K2SiO3 (P21/c): calculated and measured properties

Volume
- expt.: 16.80 Å³/atom (diffraction)
- calculated, HSE06+D3: 16.07 Å³/atom
- calculated, DFT-r2SCAN: 16.69 Å³/atom
- calculated, PET-MAD (a learned potential that was trained on r2SCAN), at its own relaxed structure and not DFT's: 16.72 Å³/atom
- calculated, revPBE+D3: 16.92 Å³/atom
- calculated, rVV10: 16.78 Å³/atom
- calculated, r2SCAN+D3: 16.35 Å³/atom
- calculated, optB86b-vdW: 16.64 Å³/atom
- calculated, PBE+D3: 16.73 Å³/atom
- calculated, LAK: 16.55 Å³/atom
- calculated, vdW-DF-cx: 16.73 Å³/atom
- calculated, DFT-PBEsol: 16.62 Å³/atom
- calculated, r2SCANh: 16.61 Å³/atom
- calculated, DFT (LDA): 15.66 Å³/atom
- calculated, HSEsol: 16.37 Å³/atom